According to WC, hexagonal ZrNiAl (#189) has a density of states within about 0.2 eV of the Fermi energy of 0.518 states/eV per atom. According to revTPSS, rhombohedral AlSb (#166) has a density of states within about 0.2 eV of the Fermi energy of 0.508 states/eV per atom and a mean Fermi velocity ⟨v<sub>F</sub>⟩ of 13.91 10⁵ m/s. According to DFT-PBEsol, cubic Mo<sub>3</sub>Ni (#221) (keeping the Fe<sub>3</sub>Ni lattice) (remark: doubtful) has a density of states within about 0.2 eV of the Fermi energy of 0.534 states/eV per atom, a ν<sub>H</sub> of 0.364, a polycrystalline longitudinal sound velocity of 8.870 km/s, a polycrystalline shear wave velocity of 4.105 km/s and a Debye temperature (elastic) of 627.9 K. At the vdW-DF-C09 level, BAlSb2 (R3m) (+1% biaxial strain in the (0001) plane) (remark: doubtful: the average over energy may be far from the value at the Fermi level itself, and can even change the other way) shows a density of states within about 0.2 eV of the Fermi energy of 0.033 states/eV per atom. According to rVV10, trigonal Pt<sub>3</sub>Se<sub>4</sub>Te<sub>2</sub> (#156) has a density of states within about 0.2 eV of the Fermi energy of 0.331 states/eV per atom. According to DFT-PBEsol, trigonal Pt<sub>2</sub>NiCuAl<sub>5</sub> (#156) (uniaxially strained by +1.5% along [0001]) has a density of states within about 0.2 eV of the Fermi energy of 0.467 states/eV per atom and a uniaxial stress σ (positive in tension) of 1.210 GPa. At the DFT-PBEsol level, monoclinic BaFe<sub>2</sub>P<sub>2</sub>Br<sub>2</sub> (#12) (remark: doubtful) shows a density of states within about 0.2 eV of the Fermi energy of 0.369 states/eV per atom and a spin polarisation of the electronic states near the Fermi level of 21.87 %. At the DFT (LDA) level, hexagonal Pd<sub>2</sub>Si (#194) (under an applied pressure of 3 GPa) shows a density of states within about 0.2 eV of the Fermi energy of 0.451 states/eV per atom. According to DFT-r2SCAN, tetragonal Al<sub>2</sub>AsSb (#123) has a density of states within about 0.2 eV of the Fermi energy of 0.486 states/eV per atom and a mean Fermi velocity ⟨v<sub>F</sub>⟩ of 6.399 10⁵ m/s. At the DFT-r2SCAN level, delta′-NbN (initial space group P63/mmc) shows a density of states within about 0.2 eV of the Fermi energy of 0.180 states/eV per atom, a mean Fermi velocity ⟨v<sub>F</sub>⟩ of 4.548 10⁵ m/s, a modulus of rigidity (Hill average) of 212.8 GPa, an aggregate Young's modulus Y (VRH) of 526.7 GPa, a C<sub>11</sub> of 618.5 GPa and a C<sub>12</sub> of 224.5 GPa. Experimentally, NbN (hexagonal epsilon, P63/mmc) has a Young's modulus of 510 GPa (ceramic, 300 K, ultrasonic measurements). Experimentally, NbN (phase not stated) has a shear modulus of 156 GPa (isotropic average). At the r²SCAN+rVV10 level, monoclinic NbTi<sub>3</sub>Si<sub>4</sub> (#6) shows a density of states within about 0.2 eV of the Fermi energy of 0.456 states/eV per atom. According to DFT-PBE, Fe3Co2 (I4/mmm) (+2.25% biaxial strain in the (001) plane) (remark: doubtful) has a density of states within about 0.2 eV of the Fermi energy of 1.504 states/eV per atom, a spin polarisation of the electronic states near the Fermi level of -33.67 % and a maximum local spin moment of 2.576 Bohr magnetons. At the DFT-PBEsol level, hexagonal FePd (#194) (under +5.4% shear between [1-100] and [0001]) shows a density of states within about 0.2 eV of the Fermi energy of 0.790 states/eV per atom, a mean Fermi velocity ⟨v<sub>F</sub>⟩ of 3.601 10⁵ m/s, a spin polarisation of the electronic states near the Fermi level of -64.06 %, a maximum local spin moment of 2.843 Bohr magnetons, a strain energy of 7.888 meV per atom and a shear stress component of 3.523 GPa. In experiments on unstrained FePd (CuAuI type, P4/mmm), the ordered moment is 2.85 μB (for Fe). According to DFT-PBE, monoclinic Ti<sub>2</sub>SiGe (#12) ((010) biaxial strain, ε = -3.6%) has a density of states within about 0.2 eV of the Fermi energy of 0.495 states/eV per atom, a strain energy of 25.30 meV per atom and a mean in-plane stress σ<sub>∥</sub> (positive = tensile) of -7.377 GPa. According to revPBE, bct In has a density of states within about 0.2 eV of the Fermi energy of 0.475 states/eV per atom and a mean Fermi velocity ⟨v<sub>F</sub>⟩ of 14.16 10⁵ m/s. At the DFT-PBE level, trigonal Nb<sub>2</sub>N (#164) shows a density of states within about 0.2 eV of the Fermi energy of 0.375 states/eV per atom and a mean Fermi velocity ⟨v<sub>F</sub>⟩ of 6.269 10⁵ m/s. According to PBE+rVV10L, monoclinic TaHfSi<sub>2</sub> (#11) has a density of states within about 0.2 eV of the Fermi energy of 0.411 states/eV per atom. According to DFT-r2SCAN, HfSnSe4 (Cmmm) has a density of states within about 0.2 eV of the Fermi energy of 0.138 states/eV per atom. According to DFT-PBE, TiNiSi4 (Amm2) (at 4 GPa) has a density of states within about 0.2 eV of the Fermi energy of 0.558 states/eV per atom. At the DFT-PBEsol level, WMo3Ir2Pt2 (Pmm2) (+2.4% uniaxial strain along [010]) shows a density of states within about 0.2 eV of the Fermi energy of 0.552 states/eV per atom, a strain energy of 12.43 meV per atom and a uniaxial stress σ (positive in tension) of 10.70 GPa. According to rev-vdW-DF2+U, CuAlO2 (I4mm) (at 8 GPa) has a density of states within about 0.2 eV of the Fermi energy of 0.182 states/eV per atom and a mean Fermi velocity ⟨v<sub>F</sub>⟩ of 3.155 10⁵ m/s. At the r²SCAN+D3(BJ) level, rhombohedral Al<sub>2</sub>Se<sub>2</sub>Te (#160) shows a density of states within about 0.2 eV of the Fermi energy of 0.194 states/eV per atom. At the DFT-r2SCAN level, rhombohedral PdAuAgPb (#166) (under an applied pressure of 5 GPa) shows a density of states within about 0.2 eV of the Fermi energy of 0.297 states/eV per atom. At the r²SCAN+rVV10 level, hexagonal MoNbTe<sub>4</sub> (#187) shows a density of states within about 0.2 eV of the Fermi energy of 0.526 states/eV per atom. According to RPBE, monoclinic SbGaNP (#6) (uniaxially strained by +1.5% along [001]) has a density of states within about 0.2 eV of the Fermi energy of 0.102 states/eV per atom. At the optB88-vdW level, rhombohedral Fe<sub>3</sub>Co<sub>4</sub> (#166) (uniaxially strained by +2.4% along [11-20]) shows a density of states within about 0.2 eV of the Fermi energy of 1.607 states/eV per atom. At the DFT (LDA) level, orthorhombic InGa (#39) shows a density of states within about 0.2 eV of the Fermi energy of 0.221 states/eV per atom. According to rev-vdW-DF2, trigonal HfZrSe<sub>2</sub>Te<sub>2</sub> (#164) has a density of states within about 0.2 eV of the Fermi energy of 0.266 states/eV per atom. According to LAK, Ta2Cr2TiC5 (I4/mmm) has a density of states within about 0.2 eV of the Fermi energy of 0.349 states/eV per atom, a spin polarisation of the electronic states near the Fermi level of 59.04 % and a maximum local spin moment of 2.530 Bohr magnetons. According to WC, CaHfAg2Sn4 (P4/mmm) (remark: doubtful) has a density of states within about 0.2 eV of the Fermi energy of 0.427 states/eV per atom. At the r²SCAN+rVV10 level, cubic Mg<sub>3</sub>Cd (#221) shows a density of states within about 0.2 eV of the Fermi energy of 0.377 states/eV per atom, a mean Fermi velocity ⟨v<sub>F</sub>⟩ of 10.95 10⁵ m/s, a modulus of rigidity (Hill average) of 18.01 GPa, an aggregate Young's modulus Y (VRH) of 47.67 GPa, a C<sub>11</sub> of 58.14 GPa and a C<sub>12</sub> of 38.42 GPa. At the PW91 level, cubic SrVO<sub>3</sub> ((111) biaxial strain, ε = +0.5%) shows a density of states within about 0.2 eV of the Fermi energy of 0.321 states/eV per atom and a maximum local spin moment of 0.000 Bohr magnetons.